Task: estimate the HSE06 result for BiHf₂LaO₇ (P4₃, no. 78).
Answer: computed least direct gap 4.69 eV

Task: estimate the HSE06 result for AuLaSrTe₃ (Pnma, no. 62).
Answer: computed least direct gap 1.44 eV

Task: estimate the r2SCANh result for hexagonal Na₃P.
Answer: computed least direct gap 1.38 eV and density 1.80 g/cm³
When it is measured, the density is 1.75 g/cm³ (Na3As type, X-ray density).

Task: estimate the HSE06 result for AlBiMgTe (R3m, no. 160).
Answer: computed least direct gap 0.97 eV

Task: estimate the HSE06 result for LiAlWMo2O8 (Cmc21).
Answer: computed least direct gap 2.63 eV, computed band gap with spin-orbit coupling 2.62 eV, density 6.78 g/cm³ and energy above competing phases -9 meV/atom

Task: estimate the r²SCAN result for Mg₄O₉V₂ (P-3c1, no. 165).
Answer: computed least direct gap 2.37 eV

Q: What does HSE06 give for rhombohedral Cl₃CsGe (R3m, no. 160)?
A: The computed least direct gap is 2.43 eV.

Q: What does HSE06 give for In₃KS₅ (R32, no. 155)?
A: The computed least direct gap is 2.83 eV.

Q: What does r²SCAN give for Al2SiO5 (I41/amd)?
A: The computed least direct gap is 6.52 eV.
In the lab, Al2SiO5 (Pnma) shows a band gap of 9.1 eV (single crystal, XPS valence edge plus core-level electron energy loss onset).

Q: What does HSEsol give for Rh2Si3Te3 (R-3)?
A: The computed least direct gap is 1.14 eV, the computed band gap with spin-orbit coupling is 0.89 eV, the density is 6.75 g/cm³ and the energy above competing phases is 21 meV/atom.

Task: estimate the HSE06 result for NbTeI3 (P2/c).
Answer: computed least direct gap 1.27 eV

Task: estimate the HSE06 result for GePtZr (F-43m, no. 216).
Answer: computed least direct gap 2.47 eV

Task: estimate the HSE06 result for Cu₂O₄Ra (Cmmm, no. 65).
Answer: computed least direct gap 3.11 eV, density 5.94 g/cm³ and energy above competing phases -26 meV/atom

Q: What does HSE06 give for FO₄Tm₃ (C2/c, no. 15) (remark: 4f levels left out)?
A: The computed least direct gap is 5.72 eV.

Q: What does HSE06 give for MoTe₂ (R-3m, no. 166)?
A: The computed least direct gap is 1.43 eV.
As measured, MoTe2 (P63/mmc) has a smallest direct gap of 1.06 eV (roughly, as the A exciton's energy, at an unstated temperature, by spectroscopic ellipsometry, on exfoliated multilayer flakes).

Q: What does r²SCAN give for GaGeLiO₆Ti (Cm, no. 8)?
A: The computed least direct gap is 2.97 eV.

Task: estimate the HSE06 result for AlF₆LiRb₂ (Fm-3m, no. 225).
Answer: computed least direct gap 9.95 eV

Q: What does HSE06 give for Ba₄N₁₂P₆S (I-43m, no. 217)?
A: The computed least direct gap is 4.75 eV.

Q: What does HSE06 give for H₃NO₄ (R-3, no. 148)?
A: The computed least direct gap is 5.64 eV.

Task: estimate the HSE06 result for Na₂NbO₄Ta (P-6m2, no. 187).
Answer: computed least direct gap 2.26 eV, density 7.33 g/cm³ and energy above competing phases 21 meV/atom

Q: What does HSE06 give for LaO₃ (Pmmn, no. 59)?
A: The computed least direct gap is 0.53 eV.

Task: estimate the HSE06 result for MoSeTe (P-3m1, no. 164).
Answer: computed least direct gap 1.63 eV

Task: estimate the HSE06 result for Zn2GeO4 (P4122).
Answer: computed least direct gap 3.75 eV and density 6.09 g/cm³
Measurements on Zn2GeO4 (R-3) find a band gap of 4.4 eV (powder, diffuse reflectance). Measurements on Zn2GeO4 (hexagonal, R-3) find a density of 4.82 g/cm³.

Task: estimate the HSE06 result for zinc-blende GeSi.
Answer: computed least direct gap 2.62 eV and computed band gap with spin-orbit coupling 1.02 eV
In the lab, Si0.5Ge0.5 (alloy, amorphous) shows an optical gap of 1.45 eV (film, hydrogenated a-Si,Ge:H, about 50 at.% Ge, glow discharge, Tauc plot).

Q: What does PBEsol give for P2O5 (C2/c)?
A: The computed least direct gap is 4.65 eV.

Task: estimate the HSE06 result for MgSSeZn (P3m1, no. 156).
Answer: computed least direct gap 3.05 eV, density 3.62 g/cm³ and energy above competing phases 19 meV/atom

Q: What does HSE06+D3 give for HfS₆Ti (Pm, no. 6)?
A: The computed least direct gap is 1.50 eV, the density is 4.71 g/cm³ and the energy above competing phases is 15 meV/atom.

Task: estimate the HSE06 result for aragonite-type BLaO₃.
Answer: computed least direct gap 6.72 eV and computed band gap with spin-orbit coupling 6.68 eV

Q: What does HSE06 give for B₆O₁₂Te (R-3, no. 148)?
A: The computed least direct gap is 5.92 eV.

Q: What does HSE06 give for As₃GaIn₂Mg₃Se₃ (P3m1, no. 156)?
A: The computed least direct gap is 0.41 eV, the density is 4.33 g/cm³ and the energy above competing phases is 50 meV/atom.

Q: What does HSE06 give for MgO₂Zn (P3m1, no. 156)?
A: The computed least direct gap is 3.37 eV.
In the lab, MgO2Zn (alloy, P63mc) shows a band gap of 4.5 eV (film).

Task: estimate the r2SCANh result for Cs₂GaLuO₄ (P1, no. 1).
Answer: computed least direct gap 4.05 eV, density 5.46 g/cm³ and energy above competing phases 39 meV/atom